DFT results

Formula & Symmetry & Case & Method & Remark & Result & measured \\
\hline
orthorhombic Cu2TlCsF4 & I222, #23 & - & r²SCAN & - & average volume per atom 19.9 A^3/atom & - \\
trigonal Zn3Cd2MgTe6 & P3m1, #156 & - & SevenNet-l3i5 (machine-learned potential) & - & ΔHf -0.52 eV/atom & - \\
CaRhCoP2 & I-4m2 & +0.75% biaxial strain in the (100) plane & GGA-PBEsol & - & length of lattice vector c 9.621 Å; D_calc 5.993 g/cc; mean distance to the closest neighbouring atom 2.438 Å; min. Ca–1NN distance 2.992 Å; largest Ca–ligand distance in the first coordination shell 3.105 Å; εzz (z normal to the (100) plane) -0.483 % & - \\
NOBrF4 & I4cm & at 1 GPa & rev-vdW-DF2 & doubtful: two programs disagree under rev-vdW-DF2 & harmonic mean of the directional hole effective masses 6.095 m₀ & - \\
Mg2MnCl6 & C2/m & spins alternating (001) planes & B3PW91 & - & total magnetic moment per atom 0.00 μB/atom & - \\
cubic perovskite NiTlF3 & - & (110) biaxial strain, ε = -1% & GGA-PBEsol & doubtful: the result may have an error that comes from the set-up or the analysis & maximum atom-resolved spin moment 1.548 Bohr magnetons & - \\
triclinic C12H16Cl4N2O6Pt & P-1, #2 & at p = 8 GPa & HSE06+D3(BJ) & doubtful: the cell isn't fully relaxed & calculated band-gap energy 2.48 eV & - \\
tetragonal Sn5Ge3O8 & P4mm, #99 & (001) biaxial strain, ε = -0.75% & r²SCAN & doubtful: the gap is so narrow that the bands may be inverted & harmonic mean of the directional hole effective masses 2.534 m₀ & - \\
orthorhombic Sc2Ba2O5 & Pbam, #55 & at p = 6 GPa & HSE & - & calculated minimum direct energy gap 4.420 eV & - \\
cubic uranium trisilicide & Pm-3m, #221 & - & HSE & - & compression modulus 148 GPa & - \\
rhombohedral NbB3 & R-3m, #166 & - & HSE & - & mean density of states in a window of roughly ±0.2 eV centred on EF 0.064 states/eV per atom & - \\
InGa4AlP6 & Pmm2 & - & PET-MAD-S 1.6 (machine-learned potential) & without LO-TO splitting & highest phonon wavenumber at q = 0 (without LO–TO splitting) 455 cm-1 & - \\
monoclinic IrCs4S4 & C2/m, #12 & - & optB88-vdW & not the ground state & total magnetic moment per atom 0.34 μB/atom & - \\
tetragonal CoMn4V4 & I4/mmm, #139 & - & r²SCAN & doubtful & ΔHf -0.08 eV/atom & - \\
tetragonal NiCs2Br5 & P4/mmm, #123 & - & LDA+U & - & average volume per atom 31.7 A^3/atom & - \\
cubic Co2CrGe & Fm-3m, #225 & - & MVS & - & mean density of states in a window of roughly ±0.2 eV centred on EF 0.677 states/eV per atom; mean Fermi velocity ⟨vF⟩ 1.813 10⁵ m/s; degree of spin polarisation around EF 67.89 %; maximum atom-resolved spin moment 2.371 Bohr magnetons & - \\
monoclinic Cd4Sn3SeTe6 & C2/m, #12 & - & PET-OMat-S (machine-learned potential) & - & isotropic shear modulus μ (Hill approximation) 19.23 GPa; polycrystalline Young's modulus (Hill) 49.63 GPa; Poisson's ratio (Voigt–Reuss–Hill average) 0.291; longitudinal wave velocity of the polycrystalline aggregate 3.150 km/s; isotropic aggregate VS 1.711 km/s; θD from the mean sound velocity 183.3 K & - \\
MgAgAs-type PtErSb & - & - & rMS-RPBEl & - & mean density of states in a window of roughly ±0.4 eV centred on EF 1.494 states/eV per atom; degree of spin polarisation around EF -90.32 %; maximum atom-resolved spin moment 2.761 Bohr magnetons & - \\
tetragonal Ru3MnTi2 & P4/mmm, #123 & - & WC & - & average volume per atom 13.8 A^3/atom & - \\
orthorhombic W3TaSe8 & Pmm2, #25 & (010) biaxial strain, ε = -1.6% & r²SCAN+D3(BJ) & - & cell parameter a 3.286 Å; length of lattice vector b 13.04 Å; length of lattice vector c 5.694 Å; D_calc 9.287 g/cc; mean distance to the closest neighbouring atom 2.529 Å; min. W–1NN distance 2.521 Å & - \\
rhombohedral BiAlMg2O6 & R3, #146 & (0001) plane strained biaxially by +1.6%, remaining dimensions unchanged & MACE-MPA-0 (machine-learned potential) & - & strain energy per atom 6.893 meV per atom; average in-plane stress (tensile positive) 6.013 GPa & - \\
cubic MoMnBa2O6 & Fm-3m, #225 & - & r²SCAN & doubtful & average volume per atom 13.7 A^3/atom & volume = 13.69 Å³/atom (diffraction) \\
MgCu2-type Ni2Sc & - & at p = 2.5 GPa & r²SCAN+rVV10 & - & calculated band-gap energy 0.00 eV & - \\
orthorhombic V2TaP3 & Immm, #71 & at p = 3 GPa & SCAN & - & calculated band-gap energy 0.00 eV & - \\